DFT-PBEsol predicts that titanium monosilicide (Cmmm) ((010) in-plane biaxial strain of -0.5%) (remark: without LO-TO splitting) has a highest phonon wavenumber at q = 0 (without LO–TO splitting) of 370 cm⁻¹.

PET-OMAD-S (machine-learned potential) gives fluorite-type lanthanum dihydride (Fm$\bar{3}$m) (remark: without LO-TO splitting) a highest phonon wavenumber at q = 0 (without LO–TO splitting) of 785 cm⁻¹.

EAM (force field) gives hexagonal close-packed rhenium ((11$\bar{2}$0) in-plane biaxial strain of +1%) (remark: without LO-TO splitting) a highest phonon wavenumber at q = 0 (without LO–TO splitting) of 243 cm⁻¹.

DFT-PBE gives MgZnO$_{2}$ (P4/mmm) ((001) in-plane biaxial strain of +1%) (remark: without LO-TO splitting) a highest phonon wavenumber at q = 0 (without LO–TO splitting) of 495 cm⁻¹.

GFN1-xTB (tight binding) predicts that a sheet of WMoSe4 (remark: without LO-TO splitting) has a highest phonon wavenumber at q = 0 (without LO–TO splitting) of 308 cm⁻¹.

PET-MAD-S 1.6 (machine-learned potential) predicts that In$_{6}$P$_{5}$As (C222) ((001) in-plane biaxial strain of -1.6%) (remark: without LO-TO splitting) has a highest phonon wavenumber at q = 0 (without LO–TO splitting) of 331 cm⁻¹.

GFN1-xTB (tight binding) predicts that a sheet of B2PN (remark: without LO-TO splitting) has a highest phonon wavenumber at q = 0 (without LO–TO splitting) of 1177 cm⁻¹.

SevenNet-l3i5 (machine-learned potential) gives W3TeO12 (Pmm2) (remark: without LO-TO splitting) a highest phonon wavenumber at q = 0 (without LO–TO splitting) of 987 cm⁻¹.

BLYP gives hcp elemental rhodium (remark: without LO-TO splitting) a highest phonon wavenumber at q = 0 (without LO–TO splitting) of 210 cm⁻¹.

SevenNet-l3i5 (machine-learned potential) gives HfZrTi$_{2}$Si$_{4}$ (Pm) (remark: without LO-TO splitting) a highest phonon wavenumber at q = 0 (without LO–TO splitting) of 419 cm⁻¹.

PET-MAD-S 1.6 (machine-learned potential) predicts that AgCu$_{2}$Al (R$\bar{3}$m) (remark: without LO-TO splitting) has a highest phonon wavenumber at q = 0 (without LO–TO splitting) of 298 cm⁻¹.

SevenNet-l3i5 (machine-learned potential) predicts that Mg$_{4}$HfSnO$_{8}$ (P2/m) (remark: without LO-TO splitting) has a highest phonon wavenumber at q = 0 (without LO–TO splitting) of 678 cm⁻¹.

DFT-PBEsol predicts that L10 TiGa (remark: without LO-TO splitting) has a highest phonon wavenumber at q = 0 (without LO–TO splitting) of 269 cm⁻¹.

PET-OMat-S (machine-learned potential) predicts that AgLiClBr (P3m1) (remark: without LO-TO splitting) has a highest phonon wavenumber at q = 0 (without LO–TO splitting) of 325 cm⁻¹.

DFT-PBE gives CdS (P63mc) (on the lattice of CdSe) (remark: without LO-TO splitting) a highest phonon wavenumber at q = 0 (without LO–TO splitting) of 231 cm⁻¹. In experiments on CdS (F-43m), the highest zone-centre phonon is 246 cm⁻¹ (film, 4.1 nm, 100 K, in situ resonant Raman).

rigid-ion Morse (force field) predicts that Sr$_{3}$Ti$_{2}$SnO$_{9}$ (P4/mmm) (remark: without LO-TO splitting) has a highest phonon wavenumber at q = 0 (without LO–TO splitting) of 785 cm⁻¹.